Formula, Space group, Case, experiment, Theory, Remark, Result
Mg4Au3In, P4/mmm, -, -, SCAN+rVV10, -, density of states within about 0.2 eV of the Fermi level 0.289 states/eV per atom
GeH3Cl, Cmc21, -2% biaxial strain in the (001) plane, -, rVV10, doubtful, hole mass (harmonic mean over directions) 1.354 m_e
S, R-3m, at 1.5 GPa, S (Fddd) at ambient pressure: volume 25.78 Å³/atom (diffraction), SCAN+rVV10, -, volume 20.3 Å³ per atom
hexagonal La2O3, P-3m1, +1.5% shear strain between [1-100] and [0001], -, PBEsol+D3(BJ), -, energy relative to the unstrained cell 0.803 meV/atom; shear stress 1.097 GPa
CClF3, Cmc21, -, -, r²SCAN+D3(BJ), -, calculated band gap 7.18 eV
In3AsS3, Cm, -0.75% biaxial strain in the (010) plane, -, r2SCAN, -, volume 27.8 Å³ per atom
Ba2ScSe4, I4/mmm, -, -, BLYP, "doubtful: the average over energy may be far from the value at the Fermi level itself, and can even change the other way", density of states within about 0.2 eV of the Fermi level 1.041 states/eV per atom
C14H14Cl2N2OZn, P-1, at 1 GPa, -, r²SCAN+D3(BJ), doubtful, hole mass (harmonic mean over directions) 1.801 m_e